Na4SrBi2 (space group Fd-3m) by HSE06+D3 -> cell volume per atom 29.1 Å^3/atom
Ba2WO5 (space group Pca21) by r2SCAN meta-GGA -> cell volume per atom 17.9 Å^3/atom
ZB InP, spin-restricted by HSEsol -> cell volume per atom 25.0 Å^3/atom [experiment: InP (F-43m): volume = 25.27 Å³/atom (diffraction)]
Zr2Ta2O9 (space group Pm) by HSE06 hybrid DFT -> cell volume per atom 14.0 Å^3/atom
Nd14Bi6O15 (space group Immm) by r2SCAN+rVV10 -> cell volume per atom 21.5 Å^3/atom
HfTi5Te2 (space group P-4m2) by r2SCAN+rVV10 -> cell volume per atom 18.0 Å^3/atom
scheelite-type LuVO4 (space group I41/a) by r2SCAN+U -> cell volume per atom 11.3 Å^3/atom [experiment: LuVO4 (I41/amd): volume = 12.80 Å³/atom (298 K, diffraction)]
C3F (space group R-3m) by rev-vdW-DF2 -> cell volume per atom 6.9 Å^3/atom
KSr3Ti2Ta2O12 (space group R-3m) by r2SCAN meta-GGA -> cell volume per atom 12.5 Å^3/atom
ScZrRu2 (space group Fm-3m) by r2SCAN meta-GGA -> cell volume per atom 16.8 Å^3/atom
MgHg2S3 (space group Imm2) by r2SCAN+rVV10 -> cell volume per atom 24.5 Å^3/atom
Cu13Mg6Co4Sb3O26 (space group R3) by r2SCAN+U -> cell volume per atom 11.3 Å^3/atom